First-principles data

With GGA-PBEsol, we obtain for the (010) face of Rb2Pd3Se4 (Fddd, No. 70) (film 11.1 angstroms in thickness) a mean distance to the nearest neighbour of 2.645 Å, a distance between the film's outermost nuclei of 9.204 Å and a shortest distance between two atoms of 2.377 Å. With GGA-PBE, we obtain for the (010) face of HfVSi4 (Amm2, No. 38) (film 5.4 angstroms in thickness) a mean distance to the nearest neighbour of 2.497 Å, a distance between the film's outermost nuclei of 3.985 Å and a shortest distance between two atoms of 2.379 Å. Calculations on the (010) face of orthorhombic FeB4 (film 5.3 angstroms in thickness) with PET-OMat-S (machine-learned potential) yield a surface energy of 3.9 J/m2. Calculations on CoCu (P-3m1, No. 164) with GGA-PBEsol yield a lowest optical phonon at the zone centre (negative if imaginary) of 90.01 cm⁻¹. Calculations on the (111) face of Cs2HfCl6 (Fm-3m, No. 225) (film 11.9 angstroms in thickness) with r²SCAN yield a calculated band gap of 4.8 eV. As measured, bulk Cs2HfCl6 (Fm-3m) has an optical gap of 5.6 eV (powder, photoluminescence excitation maximum of the intrinsic 375 nm emission). With GGA-PBE, we obtain for the (110) face of Cd2V2O7 (C2/m, No. 12) (film 10.9 angstroms in thickness) (remark: doubtful: it includes the strain energy of another functional's geometry) a surface energy of 0.3 J/m2. Calculations on In2AlN3 (Cmc21) with r²SCAN+rVV10 yield a formation energy of -0.6 eV/atom. Calculations on ZrSi3O8 (Fmm2, No. 42) with RPBE yield a calculated band gap of 4.8 eV.